DFT results

HfRe<sub>2</sub> (10-10) surface (P6<sub>3</sub>/mmc), 9.0 Å film by r²SCAN => electron work function 4.01 eV
YSc<sub>5</sub>N<sub>6</sub> (C2/m) by PET-MAD-S 1.6 (machine-learned potential) => volume per atom 11.8 Å³/atom
TiVO<sub>4</sub> (100) surface (I-4m2), 7.5 Å film by PBEsol => electron work function 4.59 eV
CuIrAl (Pmmm), neutral C<sub>i</sub> center, 24-atom cell by PBEsol => largest displacement of a host atom 1.128 Å
BiSbSeTe<sub>2</sub>, neutral V<sub>Sb</sub> center in a sheet, 35-atom cell by HSE06 => calculated widest DOS gap near the Fermi level E<sub>F</sub> 1.122 eV, calculated electronic gap between occupied and empty levels 0.191 eV, largest atomic spin magnetic moment 0.182 μB
GeSi2 (P3m1), (11-20) surface, 3.9 Å film, hydrogen-capped by HSE06@PBE => calculated minimum direct energy gap 2.841 eV
TaNbC2 (R-3m), O substituting for C, 1 in 14 by PBEsol => density of electronic states g(E) within roughly 0.4 eV on either side of the Fermi level 0.344 states/eV per atom
KNi<sub>2</sub>Se<sub>2</sub> (100) surface (I4/mmm), 5.8 Å film by r²SCAN => calculated energy gap 0.00 eV [observed: bulk KNi2Se2 (I4/mmm): band gap = 0 eV (metallic, no gap)]
Ga<sub>3</sub>AsSbP (Cm) by B3LYP+D3(BJ)-ATM => calculated energy gap 1.28 eV
zircon ThGeO<sub>4</sub> by r2SCAN+D3(BJ) => heat of formation -3.04 eV atom⁻¹
α-quartz SiO<sub>2</sub> (0001) surface (P3<sub>2</sub>21), 5.5 Å film by PBEsol => ionisation energy 8.31 eV [observed: SiO2 (amorphous): ionisation energy = 9.4 eV]
Ge<sub>2</sub>Si<sub>3</sub> (001) surface (C2/m), 5.3 Å film, hydrogen-capped by HSE06@PBE => calculated minimum direct energy gap 3.068 eV
AlInSb<sub>2</sub> (P-4m2) by PET-OMAD-S+D3(BJ) (machine-learned potential) => shear modulus (VRH average) 23.49 GPa, VRH Young's modulus 60.92 GPa, energy relative to the composition-weighted average of InSb and AlSb in their F-43m forms 6.634 meV/atom, polycrystalline Poisson's ratio ν (Hill average) 0.297, polycrystalline P-wave velocity 3.944 km s⁻¹, transverse wave speed c<sub>T</sub> in a polycrystalline solid 2.119 km s⁻¹
CuAl2-type Zr<sub>2</sub>Fe, neutral Fe<sub>i</sub> center, 24-atom cell, Fe-rich by r²SCAN => energy of formation 1.07 eV
Sb<sub>2</sub>Se<sub>3</sub> (Pnma), two-dimensional crystal, 1 layer by MACE-MPA-0+D3(BJ) (machine-learned potential) => heat of formation -0.16 eV atom⁻¹
Ge<sub>3</sub>Si (C2/m), under +1% of biaxial strain in the (11-20) plane by LDA => cell parameter a 6.866 Å, unit-cell parameter b 3.907 Å, cell parameter along the c axis 13.07 Å
SnSiO<sub>4</sub> (001) surface (P-42<sub>1</sub>m), 11.9 Å film by PBE+D3(BJ) (remark: doubtful: it includes the strain energy of another functional's geometry) => γ<sub>surf</sub> 2.66 J/m²
Ta2Nb2C3 (R3m), (11-20) surface, 6.2 Å film by PBE (remark: doubtful: it includes the strain energy of another functional's geometry) => γ<sub>surf</sub> 3.29 J/m²
Hf<sub>2</sub>NbTi<sub>2</sub>C<sub>5</sub> (R3m) by PBE => heat of formation -0.87 eV atom⁻¹
MgZnTe<sub>2</sub> (110) surface (Pmc2<sub>1</sub>), 3.9 Å film by LDA (remark: doubtful: it includes the strain energy of another functional's geometry) => γ<sub>surf</sub> 0.32 J/m²
CdZnSeTe (11-20) surface (P3m1), 8.7 Å film by PBEsol (remark: doubtful: it includes the strain energy of another functional's geometry) => γ<sub>surf</sub> 0.17 J/m²
CsRbHfF<sub>6</sub> (P3m1) by PET-MAD-S 1.6 (machine-learned potential) => shear modulus (VRH average) 13.47 GPa, VRH Young's modulus 34.77 GPa, highest Γ-point phonon frequency of the simulation cell 568.9 1/cm, energy relative to the composition-weighted average of Cs<sub>2</sub>HfF<sub>6</sub> and Rb<sub>2</sub>HfF<sub>6</sub> in their P-3m1 forms 7.214 meV/atom, polycrystalline Poisson's ratio ν (Hill average) 0.291, polycrystalline P-wave velocity 2.976 km s⁻¹
SnPtS<sub>2</sub>Se<sub>2</sub> (P3m1), neutral V<sub>Se</sub> center (next to 3 Sn), 24-atom cell by LDA => calculated widest DOS gap near the Fermi level E<sub>F</sub> 0.595 eV, calculated electronic gap between occupied and empty levels 0.595 eV
YLuB<sub>4</sub>C<sub>4</sub> (P4/m), neutral C<sub>i</sub> center, 40-atom cell, from the pure elements by r²SCAN => energy of formation 3.15 eV